Computed values

We ran HSE06 on a 2D form of ordered WSe₁.₅S₀.₅ and found that its calculated band gap is 2.1 eV.

We ran LDA on a 2D form of Se₂W (+2.4% biaxial strain in its plane) and found that its calculated band gap is 0.0 eV.

We ran HSE06@PBE on ordered Ge₁.₅Si₁.₅N₄ in P-6, hexagonal (-3% biaxial strain in the (0001) plane) and found that its calculated band gap is 4.9 eV.

We ran GW (G0W0@PBE) on cubic AlP (+1.6% uniaxial strain along [110]) and found that its calculated band gap is 2.2 eV. Experimentally, unstrained AlP (zincblende, F-43m) has a band gap of 2.42 eV (300 K, indirect).

We ran PBEsol+U on CrMgO₄ in Cmcm, orthorhombic and found that its calculated band gap is 2.5 eV.

We ran PBEsol on CsPbClBr2 in P4/mmm (at 2 GPa) and found that its calculated band gap is 1.4 eV. Experimentally, CsPbClBr2 (alloy, Pnma) at ambient pressure has a band gap of 2.59 eV.

We ran rVV10 on 4H-CSi in P6₃mc, hexagonal (started as P63mc (form 1)) and found that its calculated band gap is 2.4 eV. Measurements on it find a band gap of 3.26 eV (4H, below 5 K).

When As₂Cd₄S in P3m1, trigonal (-1% biaxial strain in the (0001) plane) is calculated with PBE, the calculated band gap is 0.0 eV.

When Mo₄S₅SeTe₂ in P3m1, trigonal (-4.5% biaxial strain in the (0001) plane) is calculated with rev-vdW-DF2, the calculated band gap is 0.0 eV.

We ran PBEsol on Cr2PAs in P-6m2 (at 3 GPa) and found that its calculated band gap is 0.0 eV.

When α-Sn in Fd-3m, cubic (-0.8% uniaxial strain along [001]) is calculated with PBEsol, the calculated band gap is 0.0 eV. When unstrained Sn (α (gray tin), Fd-3m) is measured, the band gap is 0.0 eV (zero-gap).

We ran HSE06 on Pb3Hg3S2Se4 in P4mm and found that its calculated band gap is 0.0 eV.

When AlBN₂ in Pm, monoclinic is calculated with LDA, the calculated band gap is 1.5 eV.

When AsB in P6₃/mmc, hexagonal (+1.5% uniaxial strain along [11-20]) is calculated with LDA, the calculated band gap is 0.0 eV. Experiment gives unstrained AsB (zincblende, F-43m) a band gap of 1.82 eV.

We ran HSE06+D3(BJ) on cubic Laves phase Au₂Pb and found that its calculated band gap is 0.0 eV. In experiments on it, the band gap is 0 eV (a metal, no gap).

When hexagonal WO3 in P6/mmm (+1.6% uniaxial strain along [0001]) is calculated with HSE06@PBE, the calculated band gap is 2.2 eV. In the lab, WO3 (hexagonal, P6/mmm) shows a band gap of 2.74 eV (nanostructure, UV-vis diffuse reflectance).